## TaWRu4In2 (space group P-3m1), 3 + 3 superlattice
PET-OMat-S (machine-learned potential) results
volume: 16.0 Å³/atom

## ZnIn₂GeAs₂P₂ (space group No. 42), 1 + 1 superlattice
hybrid DFT (HSE06) results
volume: 24.1 Å³/atom

## YSiGe (space group No. 119), 1 + 1 superlattice
HSE12s results
volume: 20.4 Å³/atom

## Ni₂CuSn (space group No. 38)
PET-OMat-S (machine-learned potential) results
volume: 13.3 Å³/atom
measured: Ni2CuSn (Fm-3m): volume 13.05 Å³/atom (diffraction)

## AgAlGaS₃Br (space group No. 8), 1 + 1 superlattice
DFT-PBEsol results
volume: 23.1 Å³/atom

## HfNb2N (space group P4/nmm)
PET-OMAD-S (machine-learned potential) results
volume: 14.7 Å³/atom

## anti-ThCr2Si2-type Gd₂BiO₂
DFT-PBEsol results
volume: 20.2 Å³/atom

## Zr₆FeSe₂ (space group No. 189)
MACE-MPA-0 (machine-learned potential) results
volume: 19.3 Å³/atom